DFT results

Within rev-vdW-DF2, SnSeTe (P1) (remark: doubtful: the gap is so narrow that the bands may be crossed or inverted) is found to have a calculated Eg^dir of 0.075 eV. Within GW (G0W0@r²SCAN), Se (C2221) is found to have a calculated Eg^dir of 2.095 eV. When Se (P3221) is measured, the smallest direct gap is 1.95 eV (at an unstated temperature). Within RS-DDH, SrZnO2 (Cmcm) is found to have a calculated Eg^dir of 4.546 eV. In experiments on SrZnO2 (Pnma), the band gap is 3.95 eV (nanostructure, optical absorption edge). CdZn₂O₃ (P3m1) was studied in HSE, where its calculated Eg^dir equals 1.113 eV. Within HSE, Zn₂SiO₄-V (Imma) (+3% biaxial strain in (001), no Poisson relaxation) is found to have a calculated Eg^dir of 4.027 eV, an E_strain of 22.11 meV per atom and an average in-plane normal stress (+ tensile, − compressive) of 11.18 GPa. Experimentally, unstrained Zn2SiO4 (willemite, R-3) has a band gap of 5.4 eV. Sn6H16O4P2 (P-1) (-0.75% biaxial strain in the (100) plane) was studied in r²SCAN, where its calculated Eg^dir equals 3.104 eV. Cd₆S₂SeTe₃ (Cm) (-2% (001) biaxial strain) was studied in r²SCAN, where its calculated Eg^dir equals 0.762 eV. Within B1WC, KCuF₆ (R3̄) is found to have a calculated Eg^dir of 2.493 eV. ramsdellite TiO₂ (Pnma) (+2.4% strain along the [001] axis, no transverse cell relaxation) was studied in HSE, where its calculated Eg^dir equals 4.249 eV, its E_strain equals 2.402 meV per atom and its longitudinal stress in uniaxial tension (+) or compression (−) equals 2.837 GPa. As measured, unstrained TiO2 (anatase, I41/amd) has a smallest direct gap of 3.5 eV. LaHfSbO₆ (P312) was studied in r²SCAN, where its calculated Eg^dir equals 4.123 eV. Within QSGW, Kr (Fm3̄m) is found to have a calculated Eg^dir of 12.47 eV and a median photon energy hν for optical transitions of 18.16 eV. When Kr (solid, Fm-3m) is measured, the band gap is 11.6 eV (single crystal). Within HSE, HgAt₂ (I4̄2d) is found to have a calculated Eg^dir of 1.724 eV, a harmonic average of the effective mass of holes over crystal directions of 0.509 m₀, a modulus of rigidity (Hill average) of 3.21 GPa, an isotropic Young's modulus in the Voigt–Reuss–Hill (VRH) scheme of 7.88 GPa, an elastic stiffness c11 of 7.28 GPa and an elastic stiffness c12 of 1.42 GPa. α-PbO2-type SnO₂ was studied in HSE, where its calculated Eg^dir equals 3.203 eV and its median photon energy hν for optical transitions equals 11.14 eV. Measurements on SnO2 (Pbcn) find a band gap of 3.74 eV (film, optical transmission). Li2Ta2Se3S (P3m1) was studied in TASK, where its calculated Eg^dir equals 1.494 eV. Nb₂Se₅ (Pmmn) was studied in HSE06+D3(BJ), where its calculated Eg^dir equals 1.083 eV and its harmonic average of the effective mass of holes over crystal directions equals 0.743 m₀. ordered Ba₀.₅Sr₀.₅AuO₄ (P1) was studied in HSE, where its calculated Eg^dir equals 2.097 eV. Within HSEsol, CAl4Br6O (R3m) (on the lattice of CAl4Cl6O) is found to have a calculated Eg^dir of 2.982 eV. double perovskite Sr₂YTaO₆ was studied in MS-PBEl, where its calculated Eg^dir equals 4.213 eV. As measured, it has an optical gap of 4.7 eV (at room temperature, from the onset of optical absorption). ordered AlP₀.₅As₀.₅ (Pmn2₁) (+2.4% strain along the [010] axis, no transverse cell relaxation) was studied in evGW0@r²SCAN, where its calculated Eg^dir equals 2.568 eV. NaHg₂GaS₄ (I4̄2m) was studied in r²SCAN, where its calculated Eg^dir equals 1.137 eV. MgZn₅Se₂Te₄ (P3m1) was studied in HSE, where its calculated Eg^dir equals 1.659 eV. MgHgTe2 (Pmn21) (-1.5% uniaxial strain along [010]) was studied in TPSSh, where its calculated Eg^dir equals 1.310 eV. Within HSE06+D3, C₂₀H₁₈ (C2) (+1.2% (001) biaxial strain) is found to have a calculated Eg^dir of 4.151 eV, an E_strain of -0.028 meV per atom and an average in-plane normal stress (+ tensile, − compressive) of 0.143 GPa. CdSiP₂ chalcopyrite (-1.6% axial strain in the [110] direction) was studied in HSE, where its calculated Eg^dir equals 2.080 eV, its harmonic average of the effective mass of holes over crystal directions equals 0.311 m₀, its E_strain equals 1.914 meV per atom and its longitudinal stress in uniaxial tension (+) or compression (−) equals -1.814 GPa. In experiments on unstrained CdSiP2 (I-42d), the smallest direct gap is 2.65 eV (298 K). In experiments on unstrained CdSiP2 (chalcopyrite, I-42d), the hole mass is 0.7 m_e. Within GW (G0W0@HSE06), K₅AuAs₂ (R3̄m) is found to have a calculated Eg^dir of 2.131 eV. Sr₂GeO₄ (Fddd) was studied in TM, where its calculated Eg^dir equals 3.532 eV. Within GW (G0W0@r²SCAN), ordered Mg₀.₁₂₅Hg₀.₅Zn₀.₃₇₅Se (P3m1) (in the MgHg₄Zn₃S₈ lattice) is found to have a calculated Eg^dir of 1.083 eV. Li₂SrGeS₃Se (Cm) (in the Li₂BaGeS₃Se lattice) was studied in GGA-PBEsol, where its calculated Eg^dir equals 1.795 eV. Within mTASK, Cu₂AlF₅ (Immm) is found to have a calculated Eg^dir of 1.386 eV. Ac₂HfN₂Se₂ (I4/mmm) was studied in HSE, where its calculated Eg^dir equals 2.070 eV and its median photon energy hν for optical transitions equals 6.643 eV. HgO (P3₂21) was studied in DFT-LDA, where its calculated Eg^dir equals 1.415 eV. Ni4SnSiO8 (F-43m) (spins up-up-down-down) was studied in HSE, where its calculated Eg^dir equals 3.353 eV, its maximum local spin moment equals 1.711 Bohr magnetons and its ΔE with respect to the FM-start solution equals 7.875 meV per Ni atom.